delta-CsPbI3 (space group Pnma) / r²SCANh / theoretical minimum direct energy gap 3.42 eV
cubic cuprous nitride / HSE06+D3 / theoretical minimum direct energy gap 1.54 eV [measured: Cu3N (cubic anti-ReO3, Pm-3m): smallest direct gap = 1.68 eV (film, 300 K, FTIR transmission and reflection)]
orthorhombic antimony(III) sulfide, after r2SCAN+rVV10 structural relaxation / HSE06 with spin-orbit coupling / theoretical minimum direct energy gap 1.85 eV [measured: smallest direct gap = 1.72 eV (single crystal, optical absorption)]
HgCl (space group I4/mmm) / r²SCANh / theoretical minimum direct energy gap 4.13 eV
CsDyZnTe3 (space group Cmcm) / r²SCAN+D4 (remark: 4f levels left out) / theoretical minimum direct energy gap 1.75 eV [measured: band gap = 2.12 eV (approximate value)]
La4FeSb2S10 (space group Pbcm) / B3LYP / theoretical minimum direct energy gap 2.49 eV
SbSeI (antimony selenoiodide) (space group Pnma), after r2SCAN+rVV10 structural relaxation / r²SCAN0 / theoretical minimum direct energy gap 2.85 eV
beryllonite (sodium beryllium phosphate) / PBE0 / theoretical minimum direct energy gap 8.35 eV